First-principles data

- La3CrO [Pm-3m]: PBEsol volume 24.5 Å³/atom
- BaSr2Zn intermetallic [C2/m], Cd replacing Zn (Cd_{Zn}), 1 in 8: HSE06 substitution energy E_sub -0.32 eV
- yttrium orthovanadate (YVO4) [I41/amd], Ca replacing vanadium (Ca_{V}), 1 in 6: HSE06 (remark: doubtful) calculated widest band gap in the vicinity of the Fermi level 1.835 eV; vs experiment: undoped YVO4 (zircon, I41/amd): band gap 3.8 eV (single crystal, optical absorption and reflectance)
- CsCd4P3 [P4/mmm], Sn substituting for P (4-fold site), 1 in 12: r²SCAN lattice parameter a 4.443 Å, lattice constant c 10.90 Å, average distance from the impurity site to the 4 nearest atoms 2.865 Å, ΔV_atom/V_atom 1.912 %
- Ti4Ni3PtGe4 [P-43m]: SevenNet-0 (machine-learned potential) transverse wave speed cT in a polycrystalline solid 2.053 km/s, ΘD (elastic) 274.7 K
- hafnium tin carbide Hf6SnC [R-3]: PBEsol C33 236.1 GPa, C44 60.78 GPa, ν_VRH 0.290, vL (polycrystal) 4.061 km/s, transverse wave speed cT in a polycrystalline solid 2.208 km/s, ΘD (elastic) 271.9 K
- YScCu2 [P4/mmm]: PET-OMat-S (machine-learned potential) C44 37.23 GPa, ν_VRH 0.310, vL (polycrystal) 4.614 km/s, transverse wave speed cT in a polycrystalline solid 2.421 km/s, ΘD (elastic) 302.3 K
- YMn2Ga4 intermetallic [I4/mmm]: HSEsol density of states N(E) averaged over approximately EF ± 0.2 eV 0.386 states/eV per atom, spin polarization around the Fermi energy -5.62 %, largest local magnetic moment (spin contribution) 3.947 μB